DFT results

With DFT (PBE), we obtain for the (100) Ga2AlAs2Sb surface [I-4m2, No. 119] (film thickness 4.2 Å) a computed E_g^dir of 1.051 eV.
Calculations on cubic CdTe with DFT (PBE) yield a hole eff. mass (directional harmonic avg.) of 0.136 mₑ, a G_Hill of 13.33 GPa, an isotropic Young's modulus in the Voigt–Reuss–Hill (VRH) scheme of 35.53 GPa, a second-order elastic constant C11 of 46.26 GPa, a second-order elastic constant C12 of 29.99 GPa and a second-order elastic constant C44 of 18.56 GPa. Experiment gives it a hole mass of 0.72 mₑ (of the heavy hole), a shear modulus of 14.2 GPa, a Young's modulus of 37.3 GPa, a C11 of 53.3 GPa (zinc blende), a C12 of 36.5 GPa (cubic, single crystal, 300 K, ultrasonic or resonance frequency) and a C44 of 20.44 GPa (zincblende, 300 K).
With DFT (r2SCAN), we obtain for the (001) surface of ThSb (thorium antimonide) [Fm-3m, No. 225] (film thickness 9.4 Å) a vacuum work function of 3.19 eV.
Calculations on a neutral Ge vacancy (site 2 of 2) in Ge2Si3 [R-3m] (30-atom cell, Si-rich) with DFT (LDA) (remark: doubtful: it includes the strain energy of another functional's geometry) yield a formation enthalpy of 3.21 eV.
Calculations on the (100) PbGeSSe surface [Pmn21, No. 31] (film thickness 4.0 Å) with DFT (PBEsol) yield a CBM depth below vacuum of 3.66 eV.
With r2SCAN+D3(BJ), we obtain for In substituting for Ge (site 2 of 2) in a sheet of GeAsSe (1 in 8) (remark: doubtful) a net spin magnetic moment per cell of 1 Bohr magnetons.
With DFT (PBE), we obtain for LaScO3 (lanthanum scandium oxide) [R-3c, No. 167] an average volume per atom of 13.6 Å^3/atom. In the lab, LaScO3 (Pnma) shows a volume of 13.31 Å³/atom (diffraction).
With DFT (PBEsol), we obtain for the (110) surface of LaGaSb2 (lanthanum gallium antimonide) [C2221, No. 20] (film thickness 8.5 Å) (remark: doubtful) a density of electronic states g(E) within roughly 0.2 eV on either side of the Fermi level of 0.405 states/eV per atom.